First-principles data

## Sn5SiC4 (Cm)
PET-MAD-S 1.6 (machine-learned potential) results
formation energy: 0.75 eV/atom

## CdI2-type silicon(IV) sulfide (P-3m1)
r2SCAN+D3(BJ) results
formation energy: -0.72 eV/atom
experiment: SiS2 (Ibam): formation enthalpy = -250 kJ/mol (298 K, thermochemical tables)

## ZnHg2PbTe4 (I-4)
SG4 results
formation energy: -0.12 eV/atom

## AuTi4AsO2 (P-6m2)
RPA@r2SCAN results
formation energy: -1.51 eV/atom

## VAu3SSe3 (R3m)
PET-OMat-S+D3(BJ) (machine-learned potential) results
formation energy: -0.15 eV/atom

## CdZn3O4 (P-4m2)
MACE-MPA-0 (machine-learned potential) results
formation energy: -1.45 eV/atom

## Al3Co3NbTi (Pmm2)
PET-OMat-S (machine-learned potential) results
formation energy: -0.25 eV/atom

## ZnSn4Te5 (I4/mmm)
DFT (PBEsol) results
formation energy: -0.23 eV/atom

## Al4CuAg3 (Pmmm)
PET-OMat-S (machine-learned potential) results
formation energy: -0.04 eV/atom

## Ni2Ti3Si3Ge (Cm)
HSE06 hybrid DFT results
formation energy: -0.68 eV/atom

## Sn2Fe3Nb2 (R3m)
BEEF-vdW results
formation energy: -0.09 eV/atom

## SnCd6Ag (P4/mmm)
GAM results
formation energy: -0.01 eV/atom

## La4BiSbSe2 (P2/m)
r2SCAN meta-GGA results
formation energy: -1.83 eV/atom

## Pb3SnSeSTe2 (Pm), Pm order with 20% unlike pairs
vdW-DF3-opt1 results
remark: doubtful: it includes the strain energy of another functional's geometry
formation energy: -0.45 eV/atom

## MgPd2Zn (Pm-3m)
SevenNet-0 (machine-learned potential) results
formation energy: -0.68 eV/atom

## Y2SO6 (I-42m)
rMS-RPBEl results
formation energy: -2.54 eV/atom